Simulation summary

| formula | space group | case | theory | remark | result | experimental value |
|---|---|---|---|---|---|---|
| HgPb4SSe4 | R3m, #160 | - | DFT-r2SCAN | without LO-TO splitting | highest phonon wavenumber at q = 0 (without LO–TO splitting) 224 cm-1 | - |
| Ca4As2ClI | R-3m, #166 | - | r²SCAN+D3(BJ)-ATM | - | static k value 12.4 | - |
| TaS2 | R-3m, #166 | -2.4% (0001) biaxial strain | HSE06+D3(BJ) | - | electronic density of states near the Fermi level (within about 0.2 eV) 0.356 states/eV per atom; mean Fermi velocity ⟨v_F⟩ 7.138 10⁵ m/s; strain energy E_s 16.61 meV atom⁻¹; mean in-plane stress (negative in compression) -6.174 GPa | - |
| Rb4Sr4AsPBi2 | I4mm, #107 | with the lattice vectors of Cs4Sr4AsPBi2 | MACE-MPA-0+D3(BJ) (machine-learned potential) | without LO-TO splitting | highest phonon wavenumber at q = 0 (without LO–TO splitting) 170 cm-1 | - |
| Sn3CuBa | I4mm, #107 | -1% (100) biaxial strain | DFT-r2SCAN | - | computed VBM–CBM gap 0.00 eV | - |
| SnAg2Mg | P4/mmm, #123 | - | SevenNet-l3i5 (machine-learned potential) | without LO-TO splitting | highest phonon wavenumber at q = 0 (without LO–TO splitting) 184 cm-1 | - |
| PbAg2O2 | C2/c, #15 | -1.2% (010) biaxial strain | DFT-PBEsol | - | mean atomic volume 16.9 Å^3/atom | unstrained PbAg2O2 (C2/c): volume = 17.34 Å³/atom (diffraction) |
| WMoSc2Mg2O8 | C2/m, #12 | uniaxial [010] strain of +1.5% | DFT-HSE06 | not the ground state; without LO-TO splitting | highest phonon wavenumber at q = 0 (without LO–TO splitting) 657 cm-1 | - |
| ScNaCs2H6 | Fm-3m, #225 | - | PET-MAD-S 1.6+D3(BJ) (machine-learned potential) | - | lowest ω_opt(Γ) (< 0 if imaginary) 87.11 cm-1 | - |
| Zn4Pt2Ba | I4/mmm, #139 | - | DFT-HSE06 | - | electronic density of states near the Fermi level (within about 0.2 eV) 0.370 states/eV per atom; Voigt–Reuss–Hill shear modulus 39.82 GPa; E_Hill 105.2 GPa; elastic modulus C11 153.7 GPa; elastic modulus C12 90.33 GPa; elastic modulus C13 38.76 GPa | - |
| Cd4S2SeTe | R3m, #160 | +1.5% uniaxial deformation along [1-100], cell otherwise fixed | PET-OMAD-S (machine-learned potential) | without LO-TO splitting | highest phonon wavenumber at q = 0 (without LO–TO splitting) 282 cm-1 | - |
| Si5Ge | P2_1, #4 | - | DFT-r2SCAN | - | average bond length from Ge to its 4 closest atoms 2.415 Å; average bond length from Si to its 4 closest atoms 2.390 Å | - |
| MgBeSi2As4 | I-4 | - | DFT (LDA) | - | hole conductivity effective mass (directional harmonic mean) 0.250 mₑ; Voigt–Reuss–Hill shear modulus 40.15 GPa; E_Hill 102.2 GPa; frequency of the highest optical mode at Γ in the computed cell 491.3 cm-1; energy of mixing ΔE_mix (reference states: MgSiAs2 and BeSiAs2, both in space group I-42d) 45.04 meV atom⁻¹; ν_VRH 0.273 | - |
| Zr2C | P-3m1, #164 | with the lattice vectors of Ta2C | DFT-r2SCAN | - | computed VBM–CBM gap 0.00 eV | - |
| MoCrLa2O8 | C2, #5 | uniaxial [001] strain of +1% | DFT-r2SCAN | - | net magnetic moment μ 0.17 μB per atom | - |
| ZrCuP2 | P4/nmm, #129 | - | DFT-HSE06 | doubtful: the average over energy may be far from the value at the Fermi level itself, and can even change the other way | electronic density of states near the Fermi level (within about 0.2 eV) 0.262 states/eV per atom | - |
| Al2InZn2 | I4/mmm, #139 | - | LDA+SOC | - | computed VBM–CBM gap 0.00 eV | - |
| CaPdO3 | P63mc | - | PBEsol+DMFT | - | max. long-lived d moment (PM state) 0.027 μB; maximum instantaneous local moment of a d shell 1.105 μB | - |
| PbTl2HgBr4 | C2/m, #12 | -2.25% (010) biaxial strain | DFT-r2SCAN | - | mean atomic volume 33.8 Å^3/atom | - |
| ErZrTi2P2 | I4mm | - | PET-OMat-S (machine-learned potential) | without LO-TO splitting | highest phonon wavenumber at q = 0 (without LO–TO splitting) 328 cm-1 | - |
| Al3Ga2As4N | R3m, #160 | - | DFT-r2SCAN | - | mass density 4.402 g/cm^3; average nearest-neighbour interatomic distance 2.281 Å; lattice constant a 3.849 Å; c-axis lattice parameter 47.11 Å; ⟨d_NN⟩ (N site, 4-fold coordination) 2.173 Å | - |
| MoSbAs | C2/m, #12 | - | PET-MAD-S 1.6 (machine-learned potential) | - | Voigt–Reuss–Hill shear modulus 56.09 GPa; E_Hill 142.8 GPa; ν_VRH 0.273; polycrystalline longitudinal sound velocity 4.709 km/s; transverse acoustic velocity v_T in polycrystalline form 2.631 km/s; θ_D from the mean sound velocity 321.3 K | - |
| Pb2AlNbO6 | Fm-3m | - | DFT-PBEsol | - | elastic modulus C44 107.5 GPa; ν_VRH 0.281; polycrystalline longitudinal sound velocity 5.969 km/s; transverse acoustic velocity v_T in polycrystalline form 3.297 km/s; θ_D from the mean sound velocity 478.1 K | - |
| GaInSSe2 | Cc, #9 | -0.5% (010) biaxial strain | vdW-DF | - | mean atomic volume 29.0 Å^3/atom | - |
| BaMgTe2 | R3m | - | DFT-HSE06 | - | computed smallest direct gap 2.356 eV; hole conductivity effective mass (directional harmonic mean) 0.304 mₑ | - |
| RuMoHf2 | P4/mmm, #123 | - | DFT-PBEsol | - | electronic density of states near the Fermi level (within about 0.2 eV) 0.970 states/eV per atom; mean Fermi velocity ⟨v_F⟩ 4.632 10⁵ m/s; Voigt–Reuss–Hill shear modulus 72.14 GPa; E_Hill 192.4 GPa; elastic modulus C11 278.6 GPa; elastic modulus C12 166.7 GPa | - |
| FeNb5 | P4/mmm, #123 | - | DFT-PBEsol | - | elastic modulus C13 137.8 GPa; elastic modulus C33 291.5 GPa; elastic modulus C44 35.54 GPa; highest spin moment of any atom 1.004 μB; ν_VRH 0.399; polycrystalline longitudinal sound velocity 5.280 km/s | - |
| ZnCd2MgO4 | P3m1, #156 | - | PET-MAD-S 1.6 (machine-learned potential) | - | Voigt–Reuss–Hill shear modulus 25.49 GPa; E_Hill 71.20 GPa; elastic modulus C11 144.6 GPa; elastic modulus C12 89.49 GPa; elastic modulus C13 96.47 GPa; elastic modulus C33 192.7 GPa | - |
| ZrRb2Br5I | I4mm, #107 | - | evGW@r²SCAN | - | computed smallest direct gap 5.529 eV | - |
| Sb4Te4I3Cl | Cm, #8 | - | PBEsol+D3(BJ) | - | hole conductivity effective mass (directional harmonic mean) 0.523 mₑ | - |
| BeCdSi2Bi4 | I-4 | - | DFT-PBEsol | - | ΔH_f 0.31 eV per atom | - |
| ilmenite-type SnCaO3 | - | - | vdW-DF-cx | - | computed VBM–CBM gap 3.18 eV | band gap = 4.4 eV (powder, optical absorption) |